Computed values

- Cs3 Mn5 O12 (space group #6): r2SCAN+U average volume per atom 19.3 Å^3/atom
- Cs1 Cu1 La2 Se6 (space group #12): r2SCAN+rVV10 E_form -1.51 eV per atom
- Pt3 W1 Zn1 (space group #44), spin-restricted: r2SCAN average volume per atom 15.0 Å^3/atom
- Ba3 Ge1 S4 Te1 (space group #62): HSEsol calculated minimum vertical gap between the valence and conduction bands 2.93 eV, theoretical density 4.71 g/cc [experiment: band gap 2.5 eV (orthorhombic)]
- Hg2OI (space group P2/m): r2SCAN+D4 average volume per atom 26.6 Å^3/atom [experiment: Hg2OI (C2/c): volume 25.21 Å³/atom (diffraction)]
- Li4 Pr1 Sb3 Zn1 (space group #160): r2SCAN+rVV10 theoretical density 4.99 g/cc, energy above the convex hull of competing phases 27 meV atom⁻¹
- Lu1 Rh1 Sn1 (space group #189): r2SCAN E_form -0.92 eV per atom
- C2 K1 O6 Tl1 (space group #148): r2SCAN+rVV10 average volume per atom 13.6 Å^3/atom
- La1 O11 Sr2 Ta3 (space group #71): HSE06 average volume per atom 14.3 Å^3/atom [experiment: volume 13.71 Å³/atom (diffraction)]
- Cu2 Fe2 S3 Se1 (space group #5): r2SCAN+rVV10 average volume per atom 18.5 Å^3/atom
- Ba1 Be1 O4 Si1 (space group #8): PBE0 calculated energy band gap 7.08 eV
- TiNb4Al2Si (space group I4/mcm): PBE average volume per atom 16.7 Å^3/atom
- Mn1 N1 S2 Zr2 (space group #164): r2SCAN+rVV10 theoretical density 5.64 g/cc, energy above the convex hull of competing phases 105 meV atom⁻¹, E_coh 5.97 eV per atom, density of states at the Fermi level 0.36 per eV per atom
- zinc-blende BP (space group F-43m): PBE net spin moment 0.00 μB per atom
- Ba3InS4Cl (space group I4/mcm): r2SCAN+rVV10 average volume per atom 27.9 Å^3/atom [experiment: volume 27.93 Å³/atom (296 K, diffraction)]
- Bi1 I1 Se1 (space group #62): HSE06 calculated energy band gap 2.19 eV [experiment: optical gap 1.28 eV (optical absorption)]
- B6 Mg5 O14 (space group #2): PBE0 E_form -2.70 eV per atom
- Ga1 In1 K2 Te4 (space group #82): r2SCAN calculated energy band gap 1.72 eV
- Cs3Sb2F9 (space group P-3m1): r2SCAN+rVV10 calculated energy band gap 3.19 eV
- P2 S1 Te1 Zr2 (space group #99), spin-restricted: r2SCAN E_form -1.20 eV per atom
- Co3Si (space group Fm-3m): r2SCAN theoretical density 7.99 g/cc, energy above the convex hull of competing phases -1 meV atom⁻¹, E_coh 4.95 eV per atom, density of states at the Fermi level 0.70 per eV per atom
- Ag1 I1 Te2 (space group #14): r2SCAN+rVV10 theoretical density 6.07 g/cc, energy above the convex hull of competing phases -7 meV atom⁻¹, E_coh 2.56 eV per atom
- Ag2 Ca1 Lu2 S5 (space group #8): HSE06 calculated energy band gap 2.67 eV
- Ni7 Sc4 Si6 (space group #229): PBE B0 136 GPa
- Ag1 Co1 F6 K2 (space group #225): r2SCAN calculated energy band gap 2.08 eV
- ThVO4 (space group I41/amd): r2SCAN average volume per atom 14.6 Å^3/atom
- TlHgCl3 (space group Pnma): r2SCANh calculated energy band gap 3.78 eV [experiment: band gap 2.74 eV (single crystal, 292 K, optical absorption edge)]
- Fe3 Li5 O8 (space group #22): r2SCAN+U site magnetic moment (max.) 3.95 Bohr magnetons, μ_0M_s 0.25 T, absolute DOS spin polarization at EF 100 %, energy of the lowest non-ferromagnetic order relative to the ferromagnetic state -13 meV per magnetic atom
- Sr2HfGeO6 (space group I4/m): HSE06 calculated minimum vertical gap between the valence and conduction bands 6.45 eV
- Al1 Gd1 Rh1 (space group #62): r2SCAN average volume per atom 19.3 Å^3/atom
- BaOs2Ge2 (space group I4/mmm): PBE net spin moment 0.00 μB per atom
- MoBrCl2 (space group R-3c): r2SCAN+U+rVV10 average volume per atom 26.7 Å^3/atom